[DFT (PBE)] MgMnF4 [Cmmm] (remark: doubtful: it includes the strain energy of another functional's geometry): formation energy per atom = -2.88 eV atom⁻¹
[SevenNet-l3i5 (machine-learned potential)] NaYPd₁₀ [P6/mmm]: formation energy per atom = -0.25 eV atom⁻¹
[rev-vdW-DF2] alpha-CsSb [P212121] (remark: doubtful: it includes the strain energy of another functional's geometry): formation energy per atom = -0.49 eV atom⁻¹
[PET-OMAD-S+D3(BJ) (machine-learned potential)] MgCdS₂ [I4̄2d]: formation energy per atom = -1.08 eV atom⁻¹
[PET-MAD-S 1.6 (machine-learned potential)] Zn₂Ge [Fd3̄m]: formation energy per atom = 0.25 eV atom⁻¹
[DFT (r2SCAN)] Zr₂V₃W₄Mo [Cmm2]: formation energy per atom = 0.06 eV atom⁻¹
[DFT (PBEsol)] Ca₂ZrSnO₆ [Pmm2]: formation energy per atom = -2.76 eV atom⁻¹
[DFT-LDA] TiCo [R3̄m]: formation energy per atom = -0.11 eV atom⁻¹; vs experiment: TiCo (Pm-3m): formation enthalpy -82.6 kJ/mol (298 K, direct synthesis calorimetry)
[SCAN] Mo₄S₅SeTe₂ [Cm] (remark: doubtful: it includes the strain energy of another functional's geometry): formation energy per atom = -0.73 eV atom⁻¹
[LAK] ZrTi3Si4 [Pm] (remark: doubtful: it includes the strain energy of another functional's geometry): formation energy per atom = -0.73 eV atom⁻¹
[DFT (r2SCAN)] Cd2Ge2N3Cl3 [R3]: formation energy per atom = -0.31 eV atom⁻¹
[DFT (PBEsol)] Nb5C6 [P63/mcm] (remark: doubtful: it includes the strain energy of another functional's geometry): formation energy per atom = -0.11 eV atom⁻¹